Calculated properties

Compound	Symmetry	System	experiment	Theory	Result
cinnabar-type CdTe	-	under uniaxial strain of +1% in the [1-100] direction	unstrained CdTe (F-43m): band gap 1.49 eV (300 K)	HSE06	calculated minimum vertical band gap 0.887 eV; strain energy Es 0.433 meV/atom; uniaxial normal stress (compression negative) 0.449 GPa
InPS4	I-4	under uniaxial strain of +1% in the [001] direction	unstrained InPS4 (I-4): band gap 3.44 eV	DD-RSH-CAM	calculated minimum vertical band gap 4.152 eV